| Crystal | Space group | Case | expt. | Theory | Remark | Highest zone-center phonon [cm-1] |
|---|---|---|---|---|---|---|
| KTlGeCl5Br | Imm2 | - | - | PBEsol | without LO-TO splitting | 303 |
| EuAgSn3 | I4mm | - | - | PBEsol | without LO-TO splitting | 188 |
| In7P2Sb5 | R3m, no. 160 | - | - | r²SCAN | without LO-TO splitting | 303 |
| Ta5Cr | C2/m, no. 12 | +1% axial strain in the [001] direction | - | r²SCAN | without LO-TO splitting | 235 |
| MgLa3Y2 | P4/mmm, no. 123 | - | - | PBEsol | without LO-TO splitting | 198 |
| YHfNO2 | I2_12_12_1, no. 24 | - | - | PBEsol | without LO-TO splitting | 851 |
| NbMo4Si | Amm2, no. 38 | +2% axial strain in the [001] direction | - | HSE06 | without LO-TO splitting | 328 |
| HfO2 | P4_2/nmc, no. 137 | biaxially strained by -1.2% in the (100) plane | unstrained HfO2 (P21/c): highest zone-centre phonon 773 cm⁻¹ (Raman scattering) | PBEsol | without LO-TO splitting | 669 |
| MnCo2Pd | P4mm | - | - | PBEsol | without LO-TO splitting | 267 |
| NbPtSi | Pnma, no. 62 | - | - | PBEsol | without LO-TO splitting | 430 |
| Ti2AgCuAl2 | P-6m2 | - | - | EAM (force field) | doubtful: it relaxed to a cell whose proportions differ from the given one's by over 8%; without LO-TO splitting | 287 |
| α-GeTe | R3m, no. 160 | - | highest zone-centre phonon 140 cm⁻¹ (rhombohedral, A1 mode, Raman) | PET-OMAD-S (machine-learned potential) | without LO-TO splitting | 107 |
| Sc2AlN3 | Pmmm | - | - | PET-OMat-S (machine-learned potential) | without LO-TO splitting | 720 |
| YCu | P6_3/mmc, no. 194 | - | - | HSE06 | without LO-TO splitting | 274 |
| MgTe | R-3m | -2% uniaxial strain along [11-20] | - | rev-vdW-DF2 | without LO-TO splitting | 255 |
| LaPt2Al2 | P4/mmm, no. 123 | - | - | r²SCAN | without LO-TO splitting | 349 |
| CaAl2O4 | P2_1/m, no. 11 | biaxially strained by +1.6% in the (001) plane | - | r²SCAN | without LO-TO splitting | 711 |
| RbNa2P | Pmmn, no. 59 | - | - | HSE06 | without LO-TO splitting | 229 |
| Hg4SSeTe2 | R3m, no. 160 | - | - | PBEsol | without LO-TO splitting | 235 |
| Na5BiF8 | C2/m, no. 12 | - | - | PBEsol | doubtful: it relaxed to a cell whose proportions differ from the given one's by over 8%; without LO-TO splitting | 429 |
| Zr2VN3 | Amm2, no. 38 | - | - | SevenNet-0 (machine-learned potential) | without LO-TO splitting | 522 |
| Y3PtNi2 | P4/mmm | - | - | MACE-MPA-0 (machine-learned potential) | without LO-TO splitting | 149 |
| YPt3P | I4mm | - | - | MACE-MPA-0 (machine-learned potential) | without LO-TO splitting | 427 |
| In3GaAlN5 | Cm, no. 8 | - | - | PET-OMat-S+D3(BJ) (machine-learned potential) | without LO-TO splitting | 688 |